With r²SCAN0, we obtain for KBePO4 (Pna21, #33) a calculated Eg^dir of 8.35 eV, a mass density of 2.76 g/cm3 and an energy relative to competing phases of -90 meV atom⁻¹.
Calculations on LiThSi (I4/mmm, #139) with r2SCAN meta-GGA yield a modulus of rigidity of 38 GPa and a modulus of elasticity of 88 GPa.
With DFT (PBE), we obtain for BaLa2FeS5 (I4/mcm) a maximum atomic magnetic moment μ_max of 3.01 μ_B, a magnetization of 0.00 T and a lowest energy among non-FM spin configurations, referenced to FM of -7 meV per magnetic atom.
Calculations on Al2SiO2N2 (Pm, #6) with r2SCAN meta-GGA yield a volume of 11 Å3/atom.
Calculations on KCdAs (P63/mmc, #194) with HSE06 hybrid DFT yield a calculated electronic band gap of 0.5 eV.
Calculations on Fe3VO6 (Pna21, #33) with r2SCAN meta-GGA yield a ΔHf of -1.9 eV atom⁻¹.
With HSE06 hybrid DFT, we obtain for NiF3 (P312) a calculated electronic band gap of 2.9 eV.
With r2SCAN meta-GGA, we obtain for KCo2S3 (Cmcm, #63) a maximum atomic magnetic moment μ_max of 2.11 μ_B, a magnetization of 0.00 T, a Fermi-level spin polarization magnitude of 0.0 % and a lowest energy among non-FM spin configurations, referenced to FM of -94.3 meV per magnetic atom.
Calculations on HgF2 (I41/amd) with DFT (PBE) yield a mass density of 5.61 g/cm3, an energy relative to competing phases of 21 meV atom⁻¹ and a cohesive energy of 2.22 eV atom⁻¹. In experiments on HgF2 (Fm-3m), the cohesive energy is 2.25 eV per atom (heats of formation).
Calculations on Li2InGaS4 (Pc, #7) with r2SCAN meta-GGA yield a ΔHf of -1.2 eV atom⁻¹.
Calculations on LiRu4B4 (P42/n) (no spin) with r2SCAN meta-GGA yield a ΔHf of -0.2 eV atom⁻¹.
With r2SCAN meta-GGA, we obtain for GdYH3 (Fd-3m, #227) (remark: the magnetic order is undecided) a net spin moment of 0.0 Bohr magnetons per atom.
Calculations on SrCm2HfO6 (P21) with r2SCAN meta-GGA yield a maximum atomic magnetic moment μ_max of 6.38 μ_B, a magnetization of 0.00 T and a lowest energy among non-FM spin configurations, referenced to FM of -17 meV per magnetic atom.
Calculations on TlGa(SeO4)2 (P321, #150) with r2SCAN meta-GGA yield a mass density of 5.00 g/cm3, an energy relative to competing phases of 58 meV atom⁻¹ and a cohesive energy of 3.70 eV atom⁻¹.
Calculations on VOsIrZn (F-43m) with DFT (PBE) yield a bulk modulus K of 259 GPa.
With r2SCAN meta-GGA, we obtain for La2ScMoO6 (P21/c, #14) a mass density of 6.44 g/cm3, an energy relative to competing phases of 38 meV atom⁻¹ and a cohesive energy of 6.78 eV atom⁻¹.
With r2SCAN meta-GGA, we obtain for CsCl-type NdZn a ΔHf of -0.3 eV atom⁻¹.
With r²SCAN+U, we obtain for CsNiF6 (R-3, #148) a mass density of 4.02 g/cm3 and an energy relative to competing phases of 59 meV atom⁻¹.
With r²SCAN+rVV10, we obtain for RbScVF6 (Imma, #74) a ΔHf of -3.6 eV atom⁻¹.
Calculations on Gd3Al2C2N2 (R-3m, #166) with r2SCAN meta-GGA yield a net spin moment of 0.8 Bohr magnetons per atom.
Calculations on KMnO2 (C2/m) with r²SCAN+U+rVV10 yield a net spin moment of 0.0 Bohr magnetons per atom.
Calculations on TlScO2 (R-3m, #166) with HSE06 hybrid DFT yield a calculated Eg^dir of 1.75 eV.
With r²SCAN+rVV10, we obtain for Li2MgSnSe4 (I-4, #82) a net spin moment of 0.0 Bohr magnetons per atom.
Calculations on CoO(OH) (Pmn21, #31) with r2SCAN meta-GGA yield an ε∞ of 8.66.
Calculations on Li3InP2 (I-42d, #122) with r2SCAN meta-GGA yield a net spin moment of 0.0 Bohr magnetons per atom.
Calculations on ThOs (P63/mmc) with r²SCAN+rVV10 yield a ΔHf of 0.2 eV atom⁻¹.
With r2SCAN meta-GGA, we obtain for Na2GaSb (Fm-3m, #225) a volume of 25 Å3/atom.
Calculations on Sc3Ni2CdAl3 (P-6) with r2SCAN meta-GGA yield a mass density of 4.84 g/cm3, a cohesive energy of 4.26 eV atom⁻¹ and a DOS at the Fermi level of 0.40 per eV per atom.
Calculations on AgBiP2Se6 (R-3, #148) with r2SCAN meta-GGA yield a volume of 28 Å3/atom. Measurements on it find a volume of 25.30 Å³/atom (293 K, diffraction).
Calculations on Li2C2O4 (P-1, #2) (gap: HSE06, wavelength: 589, thickness: 500) with r²SCAN with independent particles and HSE06's gap, at long wavelengths yield an index of refraction n(λ → ∞) at the independent-particle level of 1.61 and a long-wavelength birefringence in the independent-particle approximation of 0.341.
With an independent-particle absorption spectrum (r²SCAN, shifted to HSE06's gap), we obtain for Ba3(AsO4)2 (R-3m, #166) (gap: HSE06, wavelength: 589, thickness: 500) a V-number of 54.8.
Calculations on Gd6CoSi3 (Immm) with r2SCAN meta-GGA yield a volume of 24 Å3/atom.